{"compound": "Bi₂Se₃(1 0 0) slab", "space_group": "#62", "system": "17.5 Å film", "method": "PBEsol+D3", "calculated minimum direct band gap [eV]": 1.088, "experiment": "bulk Bi2Se3 (trigonal layered, R-3m): band gap = 0.2 eV (optical measurement)"}
{"compound": "GeSiO4", "space_group": "Cmmm", "method": "HSE06@PBE", "calculated minimum direct band gap [eV]": 5.044}
{"compound": "GaBP₂", "space_group": "#160", "method": "LDA", "calculated minimum direct band gap [eV]": 1.251}
{"compound": "HgPSe3", "space_group": "C2/c", "method": "HSE06@PBE", "calculated minimum direct band gap [eV]": 1.899}
{"compound": "AlGaIn₂N₄(0 1 0) slab", "space_group": "#8", "system": "8.4 Å film", "method": "PBE", "calculated minimum direct band gap [eV]": 0.816}
{"compound": "GaAlB2N4", "space_group": "Cm", "system": "(010) surface, 5.7 Å film", "method": "PBEsol", "calculated minimum direct band gap [eV]": 2.477}
{"compound": "TaNbO5", "space_group": "Pmn21", "system": "(100) surface, 9.6 Å film", "method": "PBE+rVV10L", "calculated minimum direct band gap [eV]": 2.166}
{"compound": "SiH", "space_group": "#164", "system": "two-dimensional (2D) nanosheet, 1 layer", "method": "r²SCAN+D3(BJ)", "calculated minimum direct band gap [eV]": 2.724}
{"compound": "Sn₄Se₅S₃", "space_group": "#8", "system": "two-dimensional (2D) nanosheet, 2 layers", "method": "vdW-DF2", "calculated minimum direct band gap [eV]": 0.857}
{"compound": "zinc-blende CdSe(1 1 0) slab", "system": "11.0 Å film", "method": "HSEsol", "calculated minimum direct band gap [eV]": 2.004, "experiment": "bulk CdSe (zincblende, F-43m): band gap = 1.7 eV (300 K)"}
{"compound": "Pb2STe", "space_group": "C2/m", "system": "(010) surface, 11.0 Å film", "method": "HSE06@PBE", "remark": "doubtful: the step to a band edge, which was taken from another method's bands, may not hold here", "calculated minimum direct band gap [eV]": 0.671}
{"compound": "2H-WTe₂", "system": "two-dimensional (2D) nanosheet, 2 layers", "method": "HSEsol", "calculated minimum direct band gap [eV]": 1.533}
{"compound": "corundum-type In2O3", "space_group": "R-3c", "system": "(0001) surface, 7.4 Å film", "method": "PBE", "calculated minimum direct band gap [eV]": 1.537, "experiment": "bulk In2O3 (Ia-3): band gap = 2.6 eV"}
{"compound": "WSSe", "space_group": "#164", "system": "two-dimensional (2D) nanosheet, 2 layers", "method": "PBE", "calculated minimum direct band gap [eV]": 1.784, "experiment": "WSSe (alloy, P63/mmc): optical gap = 1.77 eV (1 layer, micro-photoluminescence peak)"}
{"compound": "SnMg₂SiN₄", "space_group": "#82", "method": "PBE", "calculated minimum direct band gap [eV]": 2.325}
{"compound": "CdSbSe₃", "space_group": "#12", "method": "PBE0@PBE", "calculated minimum direct band gap [eV]": 2.035}